Computed values

Q: What does rev-vdW-DF2 give for VTiGe4 (space group F222) (uniaxial ε_[100] = +1.6%, ε_⊥ = 0)?
A: The mean density of states in a window of roughly ±0.2 eV centred on E_F is 0.477 states/eV per atom.

Q: What does GGA-PBEsol give for InCoAu (space group P63/mmc)?
A: The mean density of states in a window of roughly ±0.2 eV centred on E_F is 0.961 states/eV per atom, the spin polarization near the Fermi level is -45.54 % and the maximum site-projected spin moment is 0.727 μ_B.

Task: estimate the r²SCAN result for Pb2Fe3Mn3 (space group P-6m2).
Answer: mean density of states in a window of roughly ±0.2 eV centred on E_F 0.900 states/eV per atom, spin polarization near the Fermi level -22.42 % and maximum site-projected spin moment 3.033 μ_B

Q: What does r²SCAN give for MoCrO6 (space group P4/mmm)?
A: The mean density of states in a window of roughly ±0.2 eV centred on E_F is 0.431 states/eV per atom.

Q: What does LDA give for ordered Ta0.5Nb0.5N (space group P3m1)?
A: The mean density of states in a window of roughly ±0.2 eV centred on E_F is 0.251 states/eV per atom.

Task: estimate the RPBE result for Os2BSb (space group P21).
Answer: mean density of states in a window of roughly ±0.2 eV centred on E_F 0.748 states/eV per atom

Task: estimate the GGA-PBE result for NaBaIn2GaP4 (space group P-42m) (remark: doubtful).
Answer: mean density of states in a window of roughly ±0.2 eV centred on E_F 0.050 states/eV per atom

Task: estimate the r²SCAN result for PtCo (space group Pm-3m) (under 6 GPa).
Answer: mean density of states in a window of roughly ±0.2 eV centred on E_F 0.805 states/eV per atom, average band velocity magnitude at E_F 4.529 10⁵ m/s, spin polarization near the Fermi level -77.52 % and maximum site-projected spin moment 2.158 μ_B
In the lab, PtCo (CuAuI type, P4/mmm) at ambient pressure shows an ordered moment of 1.6 μB (for Co, ordered).

Task: estimate the WC result for CoFeB2 (space group P21/m).
Answer: mean density of states in a window of roughly ±0.2 eV centred on E_F 0.473 states/eV per atom and maximum site-projected spin moment 0.836 μ_B

Q: What does LDA give for MoVN2 (space group P3m1)?
A: The mean density of states in a window of roughly ±0.2 eV centred on E_F is 0.401 states/eV per atom.

Q: What does GGA-PBE give for Ni2PtFe (space group P4mm)?
A: The mean density of states in a window of roughly ±0.2 eV centred on E_F is 1.190 states/eV per atom, the average band velocity magnitude at E_F is 2.890 10⁵ m/s, the spin polarization near the Fermi level is -63.43 %, the maximum site-projected spin moment is 2.806 μ_B, the Drude ħω_p (rms average over x, y and z) is 5.983 eV and the ab-plane unscreened plasma frequency is 6.510 eV.

Task: estimate the GGA-PBEsol result for MoAs (space group P63/mmc).
Answer: mean density of states in a window of roughly ±0.2 eV centred on E_F 0.480 states/eV per atom

Task: estimate the LDA result for Pd (space group Fm-3m).
Answer: mean density of states in a window of roughly ±0.2 eV centred on E_F 2.149 states/eV per atom and average band velocity magnitude at E_F 2.970 10⁵ m/s

Task: estimate the GGA-PBEsol result for rock-salt ZrN (space group Fm-3m).
Answer: mean density of states in a window of roughly ±0.2 eV centred on E_F 0.323 states/eV per atom and average band velocity magnitude at E_F 10.44 10⁵ m/s

Q: What does SCAN give for Al2Ga (space group I4/mmm) (uniaxial strain ε = -1.6% along [100]) (remark: doubtful: the k-mesh, or the interpolation on it, may be too coarse)?
A: The mean density of states in a window of roughly ±0.2 eV centred on E_F is 0.329 states/eV per atom and the average band velocity magnitude at E_F is 13.64 10⁵ m/s.

Q: What does r²SCAN give for OsSr2NaS6 (space group Fm-3m) (under 6 GPa)?
A: The mean density of states in a window of roughly ±0.2 eV centred on E_F is 0.755 states/eV per atom.

Q: What does r²SCAN give for rammelsbergite (NiAs2) (space group Pnnm) (+1.6% biaxial strain in the (001) plane, other dimensions held)?
A: The mean density of states in a window of roughly ±0.2 eV centred on E_F is 0.376 states/eV per atom, the energy relative to the unstrained structure is 6.945 meV per atom and the mean in-plane stress σ_∥ (positive = tensile) is 4.296 GPa.

Q: What does r2SCAN+D3(BJ) give for MoO2 (space group P-3m1)?
A: The mean density of states in a window of roughly ±0.2 eV centred on E_F is 0.529 states/eV per atom, the average band velocity magnitude at E_F is 3.328 10⁵ m/s and the energy relative to the Fd-3m phase is -20.90 meV per atom.

Task: estimate the LDA result for cubic NbN.
Answer: mean density of states in a window of roughly ±0.2 eV centred on E_F 0.495 states/eV per atom, average band velocity magnitude at E_F 8.235 10⁵ m/s and energy relative to the I41md phase 166.3 meV per atom

Q: What does GGA-PBEsol give for Si3CGe2 (space group Imm2) ((001) biaxial strain, ε_∥ = +4.5%, ε_⊥ = 0)?
A: The mean density of states in a window of roughly ±0.2 eV centred on E_F is 0.081 states/eV per atom, the energy relative to the unstrained structure is 46.30 meV per atom and the mean in-plane stress σ_∥ (positive = tensile) is 9.011 GPa.

Task: estimate the GGA-PBEsol result for VFeC (space group P3m1).
Answer: mean density of states in a window of roughly ±0.2 eV centred on E_F 1.031 states/eV per atom, average band velocity magnitude at E_F 2.214 10⁵ m/s, spin polarization near the Fermi level 1.84 % and maximum site-projected spin moment 0.753 μ_B

Task: estimate the optB86b-vdW result for B2 YZn (space group Pm-3m).
Answer: mean density of states in a window of roughly ±0.2 eV centred on E_F 1.146 states/eV per atom and average band velocity magnitude at E_F 2.940 10⁵ m/s

Task: estimate the AM05 result for AlMo3 (space group Fm-3m) (fixed Cu3Al cell).
Answer: mean density of states in a window of roughly ±0.2 eV centred on E_F 0.580 states/eV per atom and average band velocity magnitude at E_F 5.642 10⁵ m/s

Task: estimate the GGA-PBE result for CuAg2Co (space group Ama2) (uniaxial strain ε = -2% along [010]).
Answer: mean density of states in a window of roughly ±0.2 eV centred on E_F 0.721 states/eV per atom, spin polarization near the Fermi level -57.63 % and maximum site-projected spin moment 1.569 μ_B

Q: What does GGA-PBEsol give for GaMgLi2 (space group P63/mmc)?
A: The mean density of states in a window of roughly ±0.2 eV centred on E_F is 0.450 states/eV per atom, the Hill-averaged shear modulus G_H is 12.53 GPa, the aggregate Young's modulus Y (VRH) is 33.17 GPa, the second-order elastic constant C11 is 70.31 GPa, the second-order elastic constant C12 is 36.90 GPa and the second-order elastic constant C13 is 4.11 GPa.

Task: estimate the PBEsol+SOC result for ZrMoS4 (space group Cmmm).
Answer: mean density of states in a window of roughly ±0.2 eV centred on E_F 0.770 states/eV per atom

Q: What does GGA-PBEsol give for NbSiC2 (space group R3m)?
A: The mean density of states in a window of roughly ±0.2 eV centred on E_F is 0.458 states/eV per atom and the average band velocity magnitude at E_F is 3.422 10⁵ m/s.

Q: What does GGA-PBE give for HfZrSi3 (space group Cc) (-2.4% biaxial strain in the (001) plane)?
A: The mean density of states in a window of roughly ±0.2 eV centred on E_F is 0.469 states/eV per atom, the energy relative to the unstrained structure is 7.861 meV per atom and the mean in-plane stress σ_∥ (positive = tensile) is -3.027 GPa.

Q: What does GGA-PBEsol give for cubic MoC (space group Fm-3m)?
A: The mean density of states in a window of roughly ±0.2 eV centred on E_F is 0.621 states/eV per atom and the average band velocity magnitude at E_F is 5.977 10⁵ m/s.

Q: What does r²SCAN give for PtFe (space group Pm-3m) (remark: not the ground state)?
A: The mean density of states in a window of roughly ±0.2 eV centred on E_F is 1.100 states/eV per atom, the average band velocity magnitude at E_F is 3.780 10⁵ m/s, the spin polarization near the Fermi level is -72.05 % and the maximum site-projected spin moment is 3.315 μ_B.
In the lab, PtFe (P4/mmm) shows an ordered moment of 2.8 μB (for Fe, by neutron diffraction, on a bulk sample).

Task: estimate the LDA (VWN) result for YTaP2Cl2 (space group P-6m2) (on the lattice of ScTaP2Cl2).
Answer: mean density of states in a window of roughly ±0.2 eV centred on E_F 0.665 states/eV per atom

Task: estimate the GGA-PBE result for Cu3Au-type Rh3Hf (under 4 GPa).
Answer: mean density of states in a window of roughly ±0.2 eV centred on E_F 0.874 states/eV per atom and average band velocity magnitude at E_F 4.315 10⁵ m/s